First-principles data

Calculations on tetragonal Ba2HfZrO6 (P4/mmm) with DFT (PBEsol) yield an atomic volume of 15 Å³ per atom.

With PET-OMat-S+D3(BJ) (machine-learned potential), we obtain for trigonal GaAlN2 (P3m1) (uniaxially strained by +1% along [1-100]) an atomic volume of 11 Å³ per atom.

With DFT (PBEsol), we obtain for cubic Ni2MnIn (Pm-3m) (remark: doubtful: it includes the strain energy of another functional's geometry) an energy difference ΔE with respect to the Fm-3m ordered configuration of 14.36 meV atom⁻¹.

With SevenNet-0 (machine-learned potential), we obtain for tetragonal LiLaMo2O8 (I-4) an atomic volume of 14 Å³ per atom.

With DFT (PBEsol), we obtain for monoclinic Ge7Se6Te (C2/m) a formation energy per atom of -0.2 eV/atom.

Calculations on tetragonal MgCdSn2O4 (P4mm) with rev-vdW-DF2 yield an electron band mass of 0.51 m_0.

With PET-MAD-S 1.6 (machine-learned potential), we obtain for zinc-blende SiGe (F-43m) (remark: without LO-TO splitting) an ω_max(Γ) of 411 1/cm. In experiments on Si0.5Ge0.5 (diamond-type random alloy, Fd-3m), the highest zone-centre phonon is 490 cm⁻¹ (film, 300 K, Raman scattering).

With LDA+SOC, we obtain for cubic VRuSb (F-43m) (in the NbRuSb lattice) a longitudinal wave speed cL in a polycrystal of 4.772 km/s, an aggregate shear-wave velocity VS of 2.248 km/s and an elastic-constant Debye temperature TD of 283.4 K.

Calculations on tetragonal Ti2Ru4AgAl3 (P4mm) with DFT (PBEsol) (remark: doubtful: the k-mesh, or the interpolation on it, may be too coarse) yield an average DOS within approximately ±0.2 eV of the Fermi level of 0.469 states/eV per atom.

Calculations on tetragonal ScInN2 (P4/mmm) with HSE06 hybrid DFT yield a calculated direct band gap of 2.255 eV.

Calculations on tetragonal NaAlH4 (under biaxial strain of -4.5% in the (001) plane) with DFT (PBE) yield an energy relative to the unstrained structure of 8.118 meV atom⁻¹ and a mean in-plane stress (negative in compression) of -2.558 GPa.

With optB88-vdW, we obtain for an isolated sheet of InOCl (biaxial in-plane strain ε = -1.2%) a calculated direct band gap of 2.627 eV.